{"formula": "LiMnMoO4F", "sg": "#9", "xc": "r2SCAN+U", "largest atomic magnetic moment [μB]": 4.18, "Js [T]": 0.00, "FM stabilisation energy against the most favourable competing order [meV per magnetic atom]": -17}
{"formula": "PdV2S6", "sg": "P-31m", "xc": "DFT (r2SCAN)", "remark": "the magnetic order is undecided", "largest atomic magnetic moment [μB]": 1.10, "Js [T]": 0.13, "absolute spin polarisation at the Fermi level [%]": 97, "FM stabilisation energy against the most favourable competing order [meV per magnetic atom]": 4}
{"formula": "CuNi2PtO5", "sg": "#12", "xc": "r2SCAN+U", "largest atomic magnetic moment [μB]": 1.67, "Js [T]": 0.00, "FM stabilisation energy against the most favourable competing order [meV per magnetic atom]": -92}
{"formula": "Cu2SiO3(SeO3)", "sg": "#14", "xc": "r2SCAN+rVV10", "largest atomic magnetic moment [μB]": 0.65, "Js [T]": 0.00, "FM stabilisation energy against the most favourable competing order [meV per magnetic atom]": -18}
{"formula": "CuMgMnPtSe4", "sg": "R3m", "xc": "r2SCAN+rVV10", "remark": "the magnetic order is undecided", "largest atomic magnetic moment [μB]": 4.32, "Js [T]": 0.00, "absolute spin polarisation at the Fermi level [%]": 0.00, "FM stabilisation energy against the most favourable competing order [meV per magnetic atom]": -1}
{"formula": "Ba4HfIr2O12", "sg": "R-3m", "xc": "DFT (r2SCAN)", "remark": "the magnetic order is undecided", "largest atomic magnetic moment [μB]": 0.99, "Js [T]": 0.00}
{"formula": "Fe2O3", "sg": "#15", "xc": "r2SCAN+U", "largest atomic magnetic moment [μB]": 3.96, "Js [T]": 0.53, "FM stabilisation energy against the most favourable competing order [meV per magnetic atom]": -271, "measured": "Fe2O3 (R-3c): ordered moment 4.6 μB (for Fe); Fe2O3 (cubic spinel, Fd-3m): saturation magnetisation 0.503 T (approximate, acicular particles)"}
{"formula": "GeTcO4", "sg": "C2/m", "xc": "DFT (r2SCAN)", "largest atomic magnetic moment [μB]": 1.26, "Js [T]": 0.00, "FM stabilisation energy against the most favourable competing order [meV per magnetic atom]": -167}
{"formula": "VFe2Ni9", "sg": "P-3m1", "xc": "DFT (r2SCAN)", "largest atomic magnetic moment [μB]": 3.28, "Js [T]": 0.94, "absolute spin polarisation at the Fermi level [%]": 60, "FM stabilisation energy against the most favourable competing order [meV per magnetic atom]": 11}
{"formula": "Ni2HfO5", "sg": "Pbam", "xc": "hybrid DFT (HSE06)", "largest atomic magnetic moment [μB]": 1.63, "Js [T]": 0.00, "FM stabilisation energy against the most favourable competing order [meV per magnetic atom]": -3}
{"formula": "Co2B", "sg": "Fddd", "xc": "DFT (r2SCAN)", "largest atomic magnetic moment [μB]": 1.47, "Js [T]": 1.24, "absolute spin polarisation at the Fermi level [%]": 59, "FM stabilisation energy against the most favourable competing order [meV per magnetic atom]": 61, "measured": "Co2B (Al2Cu type, I4/mcm): saturation moment per atom 0.507 μB (bulk magnetic measurements); Co2B (tetragonal CuAl2-type, I4/mcm): ordered moment 0.8 μB (for Co)"}
{"formula": "CaAlTa2O6", "sg": "#47", "xc": "r2SCANh", "largest atomic magnetic moment [μB]": 0.24, "Js [T]": 0.00, "FM stabilisation energy against the most favourable competing order [meV per magnetic atom]": -5}
{"formula": "SrMnWO6", "sg": "#182", "xc": "r2SCAN+U", "remark": "the magnetic order is undecided", "largest atomic magnetic moment [μB]": 2.62, "Js [T]": 0.00, "FM stabilisation energy against the most favourable competing order [meV per magnetic atom]": 0.0}
{"formula": "Hf3Mn3C", "sg": "Fd-3m", "xc": "DFT (r2SCAN)", "remark": "the magnetic order is undecided", "largest atomic magnetic moment [μB]": 3.40, "Js [T]": 0.24, "absolute spin polarisation at the Fermi level [%]": 14}
{"formula": "K8Os3TaNb4O24", "sg": "#123", "xc": "DFT (r2SCAN)", "largest atomic magnetic moment [μB]": 1.16, "Js [T]": 0.00, "FM stabilisation energy against the most favourable competing order [meV per magnetic atom]": -141}
{"formula": "CsFeO2", "sg": "#19", "xc": "r2SCAN+U", "largest atomic magnetic moment [μB]": 3.67, "Js [T]": 0.00, "FM stabilisation energy against the most favourable competing order [meV per magnetic atom]": -349, "measured": "CsFeO2 (Pbca): ordered moment 3.9 μB (for Fe, neutron powder diffraction)"}
{"formula": "GeIrF8", "sg": "#15", "xc": "r2SCAN+rVV10", "remark": "the magnetic order is undecided", "largest atomic magnetic moment [μB]": 0.44, "Js [T]": 0.00, "FM stabilisation energy against the most favourable competing order [meV per magnetic atom]": -1}
{"formula": "CuCrF8", "sg": "#63", "xc": "r2SCAN+U+rVV10", "remark": "the magnetic order is undecided", "largest atomic magnetic moment [μB]": 1.18, "Js [T]": 0.00, "FM stabilisation energy against the most favourable competing order [meV per magnetic atom]": -31}
{"formula": "Cu4OsNb3O12", "sg": "#148", "xc": "r2SCAN+U", "largest atomic magnetic moment [μB]": 1.16, "Js [T]": 0.00, "FM stabilisation energy against the most favourable competing order [meV per magnetic atom]": -86}
{"formula": "BaLaCoRuO6", "sg": "#2", "xc": "r2SCAN+U", "largest atomic magnetic moment [μB]": 2.66, "Js [T]": 0.00, "FM stabilisation energy against the most favourable competing order [meV per magnetic atom]": -26}
{"formula": "BaMn2Sb2", "sg": "#139", "xc": "r2SCAN+rVV10", "largest atomic magnetic moment [μB]": 4.13, "Js [T]": 0.00, "FM stabilisation energy against the most favourable competing order [meV per magnetic atom]": -308, "measured": "ordered moment 3.83 μB (for Mn, at 6 K, by neutron diffraction, on a single crystal)"}
{"formula": "Ti2O3", "sg": "#15", "xc": "r2SCAN+U", "remark": "the magnetic order is undecided", "largest atomic magnetic moment [μB]": 0.64, "Js [T]": 0.00}
{"formula": "K2Mn7Fe4O20(OH)2", "sg": "#8", "xc": "r2SCAN+U", "largest atomic magnetic moment [μB]": 3.95, "Js [T]": 0.34, "FM stabilisation energy against the most favourable competing order [meV per magnetic atom]": -85}
{"formula": "Co2BeB", "sg": "P-6m2", "xc": "DFT (r2SCAN)", "largest atomic magnetic moment [μB]": 0.95, "Js [T]": 0.56, "absolute spin polarisation at the Fermi level [%]": 7, "FM stabilisation energy against the most favourable competing order [meV per magnetic atom]": 14}